| compound | symmetry | method | result | lab value |
|---|---|---|---|---|
| orthorhombic ordered Ta0.5Nb0.5Mo7 | Cmmm | DFT-r2SCAN | width of the energy range where the principal components of Re ε differ in sign 0.00 eV; mean interband ε″ (800–2500 nm) 28 | - |
| monoclinic CuMnNiTe3 | P21/m | r2SCAN+rVV10 | formation energy from the elements -0.24 eV/atom | - |
| orthorhombic Mg3PdPt | Cmcm | DFT-r2SCAN | mean atoms-in-molecules (AIM) charge on Mg 1.54 e; mean atoms-in-molecules (AIM) charge on Pd -1.90 e; mean atoms-in-molecules (AIM) charge on Pt -2.70 e | - |
| Cu2CoGa | F-43m | DFT-r2SCAN | average volume per atom 12.0 Å^3/atom | - |
| Ba2ThS6 | P42/nmc | GW (G0W0 from r2SCAN) | calculated electronic band gap 2.94 eV | band gap 2.46 eV (optical measurement) |
| orthorhombic CaLaNO | Pmma | r2SCAN shifted to the HSE06 gap | long-wavelength index of refraction 2.18; ion-clamped dielectric constant 4.74; optical constant n at 589 nm 2.31; zero-frequency electronic birefringence Δn(0) 0.306; birefringence Δn at 589 nm 0.352; lowest photon energy with direct absorption coefficient α_dir ≥ 1 μm⁻¹ 2.44 eV | - |
| triclinic Cl10PTa | P-1 | r2SCAN+rVV10 | electron effective mass m* 1.90 m_0 | - |
| tetragonal Nb2Pd9Y | I4/mmm | DFT-r2SCAN | shear modulus 74.3 GPa; Young's modulus of elasticity 196 GPa; Poisson ratio 0.32; crystal density 10.7 g/cm^3; bulk modulus −V(∂P/∂V) 178 GPa; elastic anisotropy (universal index) 0.52 | - |
| monoclinic PdSe2Ti | C2/m | r2SCAN+rVV10 | average Bader volume of Pd 19.7 Å³; average Bader volume of Ti 10.4 Å³; average Bader volume of Se 28.4 Å³ | - |
| monoclinic C4H8CdCl2N8 | P21/c | r2SCAN+rVV10 | mean atoms-in-molecules (AIM) charge on Cd 1.29 e; mean atoms-in-molecules (AIM) charge on C 1.80 e; mean atoms-in-molecules (AIM) charge on N -1.37 e; mean atoms-in-molecules (AIM) charge on H 0.49 e; mean atoms-in-molecules (AIM) charge on Cl -0.69 e | - |
| Mg12PtIn3 | P4/mmm | DFT-r2SCAN | Fermi-level DOS including spin-orbit effects 0.39 per eV per atom | - |
| Pd2Se3 | Pbcn | DFT-r2SCAN | per-atom electron population of the occupied Pd(4d) states 8.9; occupied Pd 4d band centre relative to E_F -3.59 eV; per-atom electron population of the occupied Se(4p) states 4.3; occupied Se 4p band centre relative to E_F -3.73 eV | - |
| HfNb2AlC2 | P63/mmc | DFT-r2SCAN | shear modulus 142 GPa; Young's modulus of elasticity 344 GPa; Poisson ratio 0.21; crystal density 8.28 g/cm^3; bulk modulus −V(∂P/∂V) 200 GPa; elastic anisotropy (universal index) 0.08 | - |
| monoclinic Ba2Bi4In2Mg | C2/m | r2SCAN+rVV10 | plasma frequency 3.45 eV; Fermi velocity v_F (rms) 7.78 ×10⁵ m/s; ρ·λ 35.8 ×10⁻¹⁶ Ω m²; plasma frequency along the direction where it is lowest 1.10 eV; maximum plasma frequency 4.21 eV; resistivity scaling figure of merit ρλ for the best axis 22.5 ×10⁻¹⁶ Ω m² | - |
| trigonal CsKRbSb | P-3m1 | r2SCAN+rVV10 | per-atom electron population of the occupied Sb(5s) states 1.8; occupied Sb 5s band centre relative to the VBM -7.20 eV; per-atom electron population of the occupied Sb(5p) states 4.8; occupied Sb 5p band centre relative to the VBM -0.35 eV | - |
| PdPt2Se4 | Fd-3m | DFT-HSE06 | calculated electronic band gap 0.00 eV | - |
| hexagonal GaIr3Sc2 | P63/mmc | DFT-r2SCAN | minimum Ir–Ga interatomic distance 2.52 Å; minimum Sc–Ir interatomic distance 2.85 Å | - |
| orthorhombic Cs2F3HMg | Immm | DFT-HSE06 | calculated direct gap E_g^dir 6.32 eV; calculated SOC-corrected band gap 5.74 eV | - |
| tetragonal MgMnP | P4/nmm | DFT-r2SCAN | plasma frequency 1.74 eV; Fermi velocity v_F (rms) 2.23 ×10⁵ m/s; ρ·λ 39.3 ×10⁻¹⁶ Ω m²; plasma frequency along the direction where it is lowest 1.37 eV; maximum plasma frequency 1.90 eV; resistivity scaling figure of merit ρλ for the best axis 34.1 ×10⁻¹⁶ Ω m² | - |
| cubic AsNiZn | F-43m | DFT-r2SCAN | minimum Ni–As interatomic distance 2.43 Å; minimum Ni–Zn interatomic distance 2.43 Å | - |
| monoclinic Br6GdSb | C2 | DFT-HSE06 | calculated electronic band gap 3.74 eV | - |
| YbAu2In4 | P21/m | DFT-r2SCAN | per-atom electron population of the occupied Yb(5d) states 1.9; occupied Yb 5d band centre relative to E_F -3.67 eV; per-atom electron population of the occupied Yb(4f) states 13.8; occupied Yb 4f band centre relative to E_F -0.34 eV; per-atom electron population of the occupied Au(5d) states 9.5; occupied Au 5d band centre relative to E_F -5.27 eV | - |
| tetragonal F6InLiNi | P42nm | r2SCAN+U shifted to the HSE06 gap | lowest photon energy with direct absorption coefficient α_dir ≥ 1 μm⁻¹ 6.37 eV; calculated E_onset − E_g 0.74 eV; lowest photon energy with direct absorption coefficient α_dir ≥ 10 μm⁻¹ 7.43 eV; absorption coefficient at 589 nm from direct transitions 0.00 per μm; ideal solar cell efficiency for a 0.5 μm thick absorber with direct absorption only 0.0 % | - |
| orthorhombic Ge3La2Zn2 | Cmcm | DFT-r2SCAN | per-atom electron population of the occupied La(5d) states 2.3; occupied La 5d band centre relative to E_F -2.62 eV; per-atom electron population of the occupied La(4f) states 0.2; occupied La 4f band centre relative to E_F -1.68 eV; per-atom electron population of the occupied Zn(3d) states 9.9; occupied Zn 3d band centre relative to E_F -7.96 eV | - |
| monoclinic FeO6P2Rb2 | C2/m | r2SCAN+U | calculated direct gap E_g^dir 3.44 eV | - |
| orthorhombic AgNTi2 | Cmcm | DFT-r2SCAN | width of the energy range where the principal components of Re ε differ in sign 0.00 eV; mean interband ε″ (800–2500 nm) 40 | - |
| tetragonal Ni6SbTe2 | I4mm | DFT-r2SCAN | elastic modulus c11 181 GPa; elastic modulus c12 68.8 GPa; elastic modulus c13 99.8 GPa; elastic modulus c33 182 GPa; elastic modulus c44 59.3 GPa; elastic modulus c66 32.4 GPa | - |
| monoclinic C6NbZr5 | C2/m | DFT-r2SCAN | elastic modulus c44 191 GPa; elastic modulus c55 190 GPa; elastic modulus c66 183 GPa; elastic modulus c15 -9.2 GPa; elastic modulus c25 9.6 GPa; elastic modulus c35 -0.1 GPa | - |
| Nb5ZnB2 | I4/mcm | DFT-r2SCAN | mean interband ε″ (800–2500 nm) 42 | - |
| InAl2P3 | Cc | r2SCAN shifted to the HSE06 gap | RI at 589 nm (18° from the c axis) 3.01; refractive index n_b at 589 nm 3.03; refractive index at 589 nm in a direction 37° from the a axis 3.04 | - |
| tetragonal Au2MnZn5 | I4/mmm | DFT-r2SCAN | plasma frequency 5.39 eV; Fermi velocity v_F (rms) 7.69 ×10⁵ m/s; ρ·λ 14.0 ×10⁻¹⁶ Ω m²; plasma frequency along the direction where it is lowest 3.40 eV; maximum plasma frequency 6.15 eV; resistivity scaling figure of merit ρλ for the best axis 11.1 ×10⁻¹⁶ Ω m² | - |
| Li2ThS3 | C2/m | DFT-HSE06 | calculated electronic band gap 3.37 eV | - |